Simulation summary

Q: What does r2SCAN, harmonic give for tetragonal N3 Y2 Zr1 (#139)?
A: The lowest Γ-point optical phonon frequency (r2SCAN, negative if imaginary) is 167 cm^-1, the highest zone-centre mode frequency from r²SCAN, neglecting LO–TO splitting is 550 cm^-1, the r2SCAN minimum phonon frequency ω_min over cell-doubling modes (< 0 if imaginary) is 96 cm^-1, the frequency of the most unstable phonon mode from r2SCAN (negative, or 0 if all modes are stable) is 0 cm^-1, the maximum phonon frequency (r2SCAN) is 585 cm^-1 and the mean phonon wavenumber at the r²SCAN level is 311 cm^-1.

Task: estimate the r2SCAN, harmonic result for hexagonal Bi1 In1 Pt2 (#187).
Answer: lowest Γ-point optical phonon frequency (r2SCAN, negative if imaginary) 80 cm^-1, highest zone-centre mode frequency from r²SCAN, neglecting LO–TO splitting 171 cm^-1, r2SCAN minimum phonon frequency ω_min over cell-doubling modes (< 0 if imaginary) 42 cm^-1, frequency of the most unstable phonon mode from r2SCAN (negative, or 0 if all modes are stable) 0 cm^-1, maximum phonon frequency (r2SCAN) 183 cm^-1 and mean phonon wavenumber at the r²SCAN level 102 cm^-1

Q: What does r2SCAN, harmonic give for monoclinic calcium tellurite (CaTeO3) (#4)?
A: The lowest Γ-point optical phonon frequency (r2SCAN, negative if imaginary) is 48 cm^-1, the highest zone-centre mode frequency from r²SCAN, neglecting LO–TO splitting is 803 cm^-1, the r2SCAN minimum phonon frequency ω_min over cell-doubling modes (< 0 if imaginary) is 23 cm^-1, the frequency of the most unstable phonon mode from r2SCAN (negative, or 0 if all modes are stable) is 0 cm^-1, the maximum phonon frequency (r2SCAN) is 806 cm^-1 and the mean phonon wavenumber at the r²SCAN level is 320 cm^-1.

Task: estimate the r2SCAN, harmonic result for TlCdF3 (Pm-3m) (element: Tl).
Answer: lowest Γ-point optical phonon frequency (r2SCAN, negative if imaginary) -45 cm^-1, highest zone-centre mode frequency from r²SCAN, neglecting LO–TO splitting 425 cm^-1, r2SCAN minimum phonon frequency ω_min over cell-doubling modes (< 0 if imaginary) -78 cm^-1, frequency of the most unstable phonon mode from r2SCAN (negative, or 0 if all modes are stable) -78 cm^-1 and maximum phonon frequency (r2SCAN) 506 cm^-1

Task: estimate the r2SCAN+rVV10, harmonic result for orthorhombic Ag1 La3 Ru1 (#62).
Answer: lowest Γ-point optical phonon frequency (r2SCAN, negative if imaginary) 25 cm^-1, highest zone-centre mode frequency from r²SCAN, neglecting LO–TO splitting 150 cm^-1, r2SCAN minimum phonon frequency ω_min over cell-doubling modes (< 0 if imaginary) 16 cm^-1, frequency of the most unstable phonon mode from r2SCAN (negative, or 0 if all modes are stable) 0 cm^-1, maximum phonon frequency (r2SCAN) 154 cm^-1 and mean phonon wavenumber at the r²SCAN level 83 cm^-1

Q: What does r2SCAN, harmonic give for NbV2C (Cmcm)?
A: The lowest Γ-point optical phonon frequency (r2SCAN, negative if imaginary) is 175 cm^-1, the highest zone-centre mode frequency from r²SCAN, neglecting LO–TO splitting is 566 cm^-1, the r2SCAN minimum phonon frequency ω_min over cell-doubling modes (< 0 if imaginary) is 112 cm^-1, the frequency of the most unstable phonon mode from r2SCAN (negative, or 0 if all modes are stable) is 0 cm^-1, the maximum phonon frequency (r2SCAN) is 577 cm^-1 and the mean phonon wavenumber at the r²SCAN level is 320 cm^-1.

Q: What does r2SCAN, harmonic give for rhombohedral Al2 B2 Ba1 O7 (#155)?
A: The lowest Γ-point optical phonon frequency (r2SCAN, negative if imaginary) is 41 cm^-1, the highest zone-centre mode frequency from r²SCAN, neglecting LO–TO splitting is 1294 cm^-1, the r2SCAN minimum phonon frequency ω_min over cell-doubling modes (< 0 if imaginary) is 16 cm^-1, the frequency of the most unstable phonon mode from r2SCAN (negative, or 0 if all modes are stable) is 0 cm^-1, the maximum phonon frequency (r2SCAN) is 1407 cm^-1 and the mean phonon wavenumber at the r²SCAN level is 531 cm^-1.

Task: estimate the r2SCAN, harmonic result for tetragonal Al2 Si1 Te1 (#122).
Answer: lowest Γ-point optical phonon frequency (r2SCAN, negative if imaginary) 81 cm^-1, highest zone-centre mode frequency from r²SCAN, neglecting LO–TO splitting 470 cm^-1, r2SCAN minimum phonon frequency ω_min over cell-doubling modes (< 0 if imaginary) 62 cm^-1, frequency of the most unstable phonon mode from r2SCAN (negative, or 0 if all modes are stable) 0 cm^-1, maximum phonon frequency (r2SCAN) 486 cm^-1 and mean phonon wavenumber at the r²SCAN level 233 cm^-1

Q: What does r2SCAN, harmonic give for tetragonal Hf2 Pd3 Zn1 (#99)?
A: The lowest Γ-point optical phonon frequency (r2SCAN, negative if imaginary) is 75 cm^-1, the highest zone-centre mode frequency from r²SCAN, neglecting LO–TO splitting is 196 cm^-1, the r2SCAN minimum phonon frequency ω_min over cell-doubling modes (< 0 if imaginary) is 22 cm^-1, the frequency of the most unstable phonon mode from r2SCAN (negative, or 0 if all modes are stable) is 0 cm^-1, the maximum phonon frequency (r2SCAN) is 209 cm^-1 and the mean phonon wavenumber at the r²SCAN level is 125 cm^-1.

Task: estimate the r2SCAN, harmonic result for tetragonal N2 Sc7 Sn3 (#139).
Answer: lowest Γ-point optical phonon frequency (r2SCAN, negative if imaginary) 66 cm^-1, highest zone-centre mode frequency from r²SCAN, neglecting LO–TO splitting 497 cm^-1, r2SCAN minimum phonon frequency ω_min over cell-doubling modes (< 0 if imaginary) 27 cm^-1, frequency of the most unstable phonon mode from r2SCAN (negative, or 0 if all modes are stable) 0 cm^-1, maximum phonon frequency (r2SCAN) 507 cm^-1 and mean phonon wavenumber at the r²SCAN level 228 cm^-1

Q: What does r2SCAN, harmonic give for ZrMoP (P4/nmm)?
A: The lowest Γ-point optical phonon frequency (r2SCAN, negative if imaginary) is 66 cm^-1, the highest zone-centre mode frequency from r²SCAN, neglecting LO–TO splitting is 391 cm^-1, the r2SCAN minimum phonon frequency ω_min over cell-doubling modes (< 0 if imaginary) is -28 cm^-1, the frequency of the most unstable phonon mode from r2SCAN (negative, or 0 if all modes are stable) is -28 cm^-1 and the maximum phonon frequency (r2SCAN) is 406 cm^-1.

Q: What does r2SCAN, harmonic give for TiGeO4 (Cmmm)?
A: The lowest Γ-point optical phonon frequency (r2SCAN, negative if imaginary) is 118 cm^-1, the highest zone-centre mode frequency from r²SCAN, neglecting LO–TO splitting is 826 cm^-1, the r2SCAN minimum phonon frequency ω_min over cell-doubling modes (< 0 if imaginary) is 100 cm^-1, the frequency of the most unstable phonon mode from r2SCAN (negative, or 0 if all modes are stable) is 0 cm^-1, the maximum phonon frequency (r2SCAN) is 843 cm^-1 and the mean phonon wavenumber at the r²SCAN level is 417 cm^-1.

Q: What does r2SCAN, harmonic give for Sc12Ni6Bi (Im-3)?
A: The lowest Γ-point optical phonon frequency (r2SCAN, negative if imaginary) is -21 cm^-1, the highest zone-centre mode frequency from r²SCAN, neglecting LO–TO splitting is 292 cm^-1, the r2SCAN minimum phonon frequency ω_min over cell-doubling modes (< 0 if imaginary) is -27 cm^-1, the frequency of the most unstable phonon mode from r2SCAN (negative, or 0 if all modes are stable) is -27 cm^-1 and the maximum phonon frequency (r2SCAN) is 292 cm^-1.

Q: What does harmonic phonons (r2SCAN, with PBEsol+U's Born charges) give for orthorhombic H1 Mn3 O6 (#62)?
A: The lowest Γ-point optical phonon frequency (r2SCAN, negative if imaginary) is 63 cm^-1, the highest zone-centre mode frequency from r²SCAN, neglecting LO–TO splitting is 3592 cm^-1, the r2SCAN minimum phonon frequency ω_min over cell-doubling modes (< 0 if imaginary) is 54 cm^-1, the frequency of the most unstable phonon mode from r2SCAN (negative, or 0 if all modes are stable) is 0 cm^-1, the maximum phonon frequency (r2SCAN) is 3614 cm^-1 and the mean phonon wavenumber at the r²SCAN level is 541 cm^-1.

Task: estimate the r2SCAN, harmonic result for cubic Cd2 Ga1 Pd1 (#216).
Answer: lowest Γ-point optical phonon frequency (r2SCAN, negative if imaginary) 68 cm^-1, highest zone-centre mode frequency from r²SCAN, neglecting LO–TO splitting 139 cm^-1, r2SCAN minimum phonon frequency ω_min over cell-doubling modes (< 0 if imaginary) -49 cm^-1, frequency of the most unstable phonon mode from r2SCAN (negative, or 0 if all modes are stable) -49 cm^-1 and maximum phonon frequency (r2SCAN) 167 cm^-1

Q: What does r2SCAN, harmonic give for pyrochlore Lu2V2O7 (#227)?
A: The lowest Γ-point optical phonon frequency (r2SCAN, negative if imaginary) is -65 cm^-1, the highest zone-centre mode frequency from r²SCAN, neglecting LO–TO splitting is 721 cm^-1, the r2SCAN minimum phonon frequency ω_min over cell-doubling modes (< 0 if imaginary) is -180 cm^-1, the frequency of the most unstable phonon mode from r2SCAN (negative, or 0 if all modes are stable) is -180 cm^-1 and the maximum phonon frequency (r2SCAN) is 745 cm^-1.

Task: estimate the r2SCAN, harmonic result for monoclinic lithium metastannate (element: Li).
Answer: lowest Γ-point optical phonon frequency (r2SCAN, negative if imaginary) 63 cm^-1, highest zone-centre mode frequency from r²SCAN, neglecting LO–TO splitting 645 cm^-1, r2SCAN minimum phonon frequency ω_min over cell-doubling modes (< 0 if imaginary) 44 cm^-1, frequency of the most unstable phonon mode from r2SCAN (negative, or 0 if all modes are stable) 0 cm^-1, maximum phonon frequency (r2SCAN) 682 cm^-1 and mean phonon wavenumber at the r²SCAN level 349 cm^-1

Q: What does r2SCAN, harmonic give for Sc3AlC4 (Immm)?
A: The lowest Γ-point optical phonon frequency (r2SCAN, negative if imaginary) is 237 cm^-1, the highest zone-centre mode frequency from r²SCAN, neglecting LO–TO splitting is 1091 cm^-1, the r2SCAN minimum phonon frequency ω_min over cell-doubling modes (< 0 if imaginary) is 136 cm^-1, the frequency of the most unstable phonon mode from r2SCAN (negative, or 0 if all modes are stable) is 0 cm^-1, the maximum phonon frequency (r2SCAN) is 1091 cm^-1 and the mean phonon wavenumber at the r²SCAN level is 419 cm^-1.

Q: What does r2SCAN, harmonic give for orthorhombic Cu1 Pr1 Zn1 (#62)?
A: The lowest Γ-point optical phonon frequency (r2SCAN, negative if imaginary) is 49 cm^-1, the highest zone-centre mode frequency from r²SCAN, neglecting LO–TO splitting is 178 cm^-1, the r2SCAN minimum phonon frequency ω_min over cell-doubling modes (< 0 if imaginary) is 25 cm^-1, the frequency of the most unstable phonon mode from r2SCAN (negative, or 0 if all modes are stable) is 0 cm^-1, the maximum phonon frequency (r2SCAN) is 178 cm^-1 and the mean phonon wavenumber at the r²SCAN level is 112 cm^-1.

Task: estimate the r2SCAN, harmonic result for tetragonal Al1 Na1 Se2 (#140) (element: Na).
Answer: lowest Γ-point optical phonon frequency (r2SCAN, negative if imaginary) 63 cm^-1, highest zone-centre mode frequency from r²SCAN, neglecting LO–TO splitting 411 cm^-1, r2SCAN minimum phonon frequency ω_min over cell-doubling modes (< 0 if imaginary) 40 cm^-1, frequency of the most unstable phonon mode from r2SCAN (negative, or 0 if all modes are stable) 0 cm^-1, maximum phonon frequency (r2SCAN) 441 cm^-1 and mean phonon wavenumber at the r²SCAN level 171 cm^-1

Q: What does r2SCAN+rVV10, harmonic give for indium orthovanadate-V?
A: The lowest Γ-point optical phonon frequency (r2SCAN, negative if imaginary) is 88 cm^-1, the highest zone-centre mode frequency from r²SCAN, neglecting LO–TO splitting is 834 cm^-1, the r2SCAN minimum phonon frequency ω_min over cell-doubling modes (< 0 if imaginary) is -28 cm^-1, the frequency of the most unstable phonon mode from r2SCAN (negative, or 0 if all modes are stable) is -28 cm^-1 and the maximum phonon frequency (r2SCAN) is 883 cm^-1.
In the lab, InVO4 (Cmcm) shows a highest zone-centre phonon of 918 cm⁻¹ (Raman).

Q: What does r2SCAN, harmonic give for La2Zr2O7 (Fd-3m)?
A: The lowest Γ-point optical phonon frequency (r2SCAN, negative if imaginary) is 54 cm^-1, the highest zone-centre mode frequency from r²SCAN, neglecting LO–TO splitting is 737 cm^-1, the r2SCAN minimum phonon frequency ω_min over cell-doubling modes (< 0 if imaginary) is 55 cm^-1, the frequency of the most unstable phonon mode from r2SCAN (negative, or 0 if all modes are stable) is 0 cm^-1, the maximum phonon frequency (r2SCAN) is 747 cm^-1 and the mean phonon wavenumber at the r²SCAN level is 309.9 cm^-1.

Q: What does r2SCAN, harmonic give for CaAl2O4 (Fd-3m)?
A: The lowest Γ-point optical phonon frequency (r2SCAN, negative if imaginary) is 231 cm^-1, the highest zone-centre mode frequency from r²SCAN, neglecting LO–TO splitting is 779 cm^-1, the r2SCAN minimum phonon frequency ω_min over cell-doubling modes (< 0 if imaginary) is 81 cm^-1, the frequency of the most unstable phonon mode from r2SCAN (negative, or 0 if all modes are stable) is 0 cm^-1, the maximum phonon frequency (r2SCAN) is 800 cm^-1 and the mean phonon wavenumber at the r²SCAN level is 419 cm^-1.

Task: estimate the r2SCAN, harmonic result for tetragonal Cu2 Pt1 Sc1 (#139).
Answer: lowest Γ-point optical phonon frequency (r2SCAN, negative if imaginary) 131 cm^-1, highest zone-centre mode frequency from r²SCAN, neglecting LO–TO splitting 254 cm^-1, r2SCAN minimum phonon frequency ω_min over cell-doubling modes (< 0 if imaginary) 66 cm^-1, frequency of the most unstable phonon mode from r2SCAN (negative, or 0 if all modes are stable) 0 cm^-1, maximum phonon frequency (r2SCAN) 287 cm^-1 and mean phonon wavenumber at the r²SCAN level 156 cm^-1

Task: estimate the r2SCAN, harmonic result for rhombohedral As2 Ca1 Cu4 (#166) (element: Ca).
Answer: lowest Γ-point optical phonon frequency (r2SCAN, negative if imaginary) 68 cm^-1, highest zone-centre mode frequency from r²SCAN, neglecting LO–TO splitting 210 cm^-1, r2SCAN minimum phonon frequency ω_min over cell-doubling modes (< 0 if imaginary) -43 cm^-1, frequency of the most unstable phonon mode from r2SCAN (negative, or 0 if all modes are stable) -43 cm^-1 and maximum phonon frequency (r2SCAN) 235 cm^-1

Q: What does r2SCAN+rVV10, harmonic give for hexagonal Ba3 O9 Te2 (#194) (element: O)?
A: The lowest Γ-point optical phonon frequency (r2SCAN, negative if imaginary) is 54 cm^-1, the highest zone-centre mode frequency from r²SCAN, neglecting LO–TO splitting is 771 cm^-1, the r2SCAN minimum phonon frequency ω_min over cell-doubling modes (< 0 if imaginary) is 26 cm^-1, the frequency of the most unstable phonon mode from r2SCAN (negative, or 0 if all modes are stable) is 0 cm^-1, the maximum phonon frequency (r2SCAN) is 771 cm^-1 and the mean phonon wavenumber at the r²SCAN level is 326 cm^-1.

Q: What does r2SCAN, harmonic give for tetragonal Ag2 In4 Sc1 (#123) (element: Ag, at: R)?
A: The lowest Γ-point optical phonon frequency (r2SCAN, negative if imaginary) is 51 cm^-1, the highest zone-centre mode frequency from r²SCAN, neglecting LO–TO splitting is 210 cm^-1, the r2SCAN minimum phonon frequency ω_min over cell-doubling modes (< 0 if imaginary) is 33 cm^-1, the frequency of the most unstable phonon mode from r2SCAN (negative, or 0 if all modes are stable) is 0 cm^-1, the maximum phonon frequency (r2SCAN) is 234 cm^-1 and the mean phonon wavenumber at the r²SCAN level is 109 cm^-1.

Q: What does r2SCAN, harmonic give for tetragonal B2 Co2 Sc1 (#139)?
A: The lowest Γ-point optical phonon frequency (r2SCAN, negative if imaginary) is 229 cm^-1, the highest zone-centre mode frequency from r²SCAN, neglecting LO–TO splitting is 595 cm^-1, the r2SCAN minimum phonon frequency ω_min over cell-doubling modes (< 0 if imaginary) is 145 cm^-1, the frequency of the most unstable phonon mode from r2SCAN (negative, or 0 if all modes are stable) is 0 cm^-1, the maximum phonon frequency (r2SCAN) is 601 cm^-1 and the mean phonon wavenumber at the r²SCAN level is 356 cm^-1.

Task: estimate the r2SCAN, harmonic result for hexagonal O22 Sn5 W8 (#176) (element: Sn).
Answer: lowest Γ-point optical phonon frequency (r2SCAN, negative if imaginary) 27 cm^-1, highest zone-centre mode frequency from r²SCAN, neglecting LO–TO splitting 901 cm^-1, r2SCAN minimum phonon frequency ω_min over cell-doubling modes (< 0 if imaginary) 17 cm^-1, frequency of the most unstable phonon mode from r2SCAN (negative, or 0 if all modes are stable) 0 cm^-1, maximum phonon frequency (r2SCAN) 901 cm^-1 and mean phonon wavenumber at the r²SCAN level 352 cm^-1

Q: What does r2SCAN, harmonic give for orthorhombic Cu1 Ge4 Ti2 (#63)?
A: The lowest Γ-point optical phonon frequency (r2SCAN, negative if imaginary) is 62 cm^-1, the highest zone-centre mode frequency from r²SCAN, neglecting LO–TO splitting is 280 cm^-1, the r2SCAN minimum phonon frequency ω_min over cell-doubling modes (< 0 if imaginary) is 33 cm^-1, the frequency of the most unstable phonon mode from r2SCAN (negative, or 0 if all modes are stable) is 0 cm^-1, the maximum phonon frequency (r2SCAN) is 284 cm^-1 and the mean phonon wavenumber at the r²SCAN level is 185 cm^-1.

Task: estimate the r2SCAN, harmonic result for CaAg10Al2 (Immm).
Answer: lowest Γ-point optical phonon frequency (r2SCAN, negative if imaginary) 21 cm^-1, highest zone-centre mode frequency from r²SCAN, neglecting LO–TO splitting 297 cm^-1, r2SCAN minimum phonon frequency ω_min over cell-doubling modes (< 0 if imaginary) -11 cm^-1, frequency of the most unstable phonon mode from r2SCAN (negative, or 0 if all modes are stable) -11 cm^-1 and maximum phonon frequency (r2SCAN) 297 cm^-1

Q: What does harmonic phonons (r2SCAN, with PBEsol+U's Born charges) give for monoclinic O7 Si2 Ti2 (#12)?
A: The lowest Γ-point optical phonon frequency (r2SCAN, negative if imaginary) is 122 cm^-1, the highest zone-centre mode frequency from r²SCAN, neglecting LO–TO splitting is 1185 cm^-1, the r2SCAN minimum phonon frequency ω_min over cell-doubling modes (< 0 if imaginary) is 84 cm^-1, the frequency of the most unstable phonon mode from r2SCAN (negative, or 0 if all modes are stable) is 0 cm^-1, the maximum phonon frequency (r2SCAN) is 1250 cm^-1 and the mean phonon wavenumber at the r²SCAN level is 477 cm^-1.